Simulation summary

When unstrained TiO2 (rutile, P42/mnm) is measured, the smallest direct gap is 3.2 eV. At the GFN1-xTB (tight binding) level, rutile (titanium(IV) oxide) (under biaxial strain of -3% in the (001) plane, other dimensions fixed) shows a calculated minimum direct band gap of 1.430 eV.

According to TASK, tetragonal potassium tantalum niobium oxide K$_{2}$TaNbO$_{6}$ (space group P4/mmm) has a calculated minimum direct band gap of 2.845 eV.

According to HSE06@PBE, MgSnO3 (space group R32) has a calculated minimum direct band gap of 3.862 eV.

According to DFT (r2SCAN), tetragonal hafnium titanium oxide Hf$_{3}$TiO$_{8}$ (space group I$\bar{4}$2m) (uniaxially strained by -2.4% along [110]) has a calculated minimum direct band gap of 3.956 eV.

At the DFT (LDA) level, trigonal HfSSe (space group P$\bar{3}$m1) (remark: doubtful: the gap is so narrow that the bands may be crossed or inverted) shows a calculated minimum direct band gap of 0.890 eV.

According to RPBE, rhombohedral lanthanum yttrium aluminum oxide LaYAl$_{2}$O$_{6}$ (space group R32) has a calculated minimum direct band gap of 4.761 eV.

According to GFN1-xTB (tight binding), tetragonal zirconium titanium oxide ZrTi$_{3}$O$_{8}$ (space group P$\bar{4}$m2) (uniaxially strained by -1.5% along [110]) has a calculated minimum direct band gap of 1.661 eV.

According to HSE06@PBE, tetragonal Y$_{3}$Si$_{6}$N$_{11}$ (space group P4bm) (-2.25% biaxial strain parallel to (110)) has a calculated minimum direct band gap of 4.618 eV.

According to DFT-PBEsol, ordered Ba₀.₅Sr₀.₅HfO₃ (space group P4/mmm) (biaxially strained by +1.6% in the (110) plane, cell otherwise fixed) has a calculated minimum direct band gap of 3.668 eV.

At the HSE06@PBE level, trigonal SnZrSSe$_{3}$ (space group P3m1) (-1.2% biaxial strain parallel to (0001)) shows a calculated minimum direct band gap of 1.742 eV.

When C (diamond, Fd-3m) is measured, the smallest direct gap is 7.02 eV (single crystal, 295 K, type IIb, optical). At the hybrid DFT (HSE06) level, 4H diamond (carbon) shows a calculated minimum direct band gap of 6.713 eV.

When unstrained MgZn3Te4 (alloy, F-43m) is measured, the band gap is 2.4 eV (UV-vis-NIR transmittance). At the HSE06@PBE level, hexagonal magnesium zinc telluride MgZn$_{3}$Te$_{4}$ (space group P6$_{3}$mc) (lattice parameters set to Zn$_{3}$CdTe$_{4}$ values) shows a calculated minimum direct band gap of 2.285 eV.

At the GW (G0W0@PBE) level, trigonal Sb$_{2}$AlP$_{2}$As (space group P3m1) shows a calculated minimum direct band gap of 1.430 eV.

At the PBEsol+D3(BJ) level, rhombohedral sodium copper oxide NaCu$_{3}$O$_{2}$ (space group R$\bar{3}$m) (external pressure of 10 GPa) shows a calculated minimum direct band gap of 1.432 eV.

At the revTPSS level, trigonal GaB$_{2}$Al$_{3}$As$_{6}$ (space group P31m) shows a calculated minimum direct band gap of 0.663 eV.

At the HSE06@PBE level, trigonal SnSi$_{5}$C$_{6}$ (space group P3m1) shows a calculated minimum direct band gap of 3.438 eV.

According to LAK, orthorhombic tantalum niobium selenide TaNbSe$_{5}$ (space group Pmn2$_{1}$) has a calculated minimum direct band gap of 1.063 eV.

In the lab, AlN (P63mc) shows a band gap of 6.02 eV (wurtzite, 298 K). According to HSEsol, wurtzite aluminium nitride has a calculated minimum direct band gap of 5.509 eV.

According to hybrid DFT (HSE06), AgSrLaTeO6 (space group F-43m) has a calculated minimum direct band gap of 1.435 eV.

At the DFT-PBE level, GaAl2AsSb2 (space group P3m1) (remark: doubtful: the gap is so narrow that the bands may be crossed or inverted) shows a calculated minimum direct band gap of 0.077 eV.

According to GLLB-SC, α-NaAlO2 (space group R-3m) (-2.4% biaxial strain in the (0001) plane) has a calculated minimum direct band gap of 8.734 eV.

At the GW (G0W0@PBEsol) level, layered lithium cobalt dioxide (space group R$\bar{3}$m) (uniaxially strained by +4.5% along [0001], zero transverse strain) shows a calculated minimum direct band gap of 1.842 eV.

At the HSE06@PBE level, monoclinic Ge$_{13}$Si$_{3}$ (space group Cm) (uniaxially strained by -1.5% along [010], zero transverse strain) shows a calculated minimum direct band gap of 0.792 eV.

Experimentally, BN (hexagonal layered, P63/mmc) has a smallest direct gap of 6.36 eV (film, 300 K, photocurrent excitation spectroscopy). According to mBJ, cubic boron nitride (under biaxial strain of +2% in the (001) plane, other dimensions fixed) has a calculated minimum direct band gap of 9.869 eV.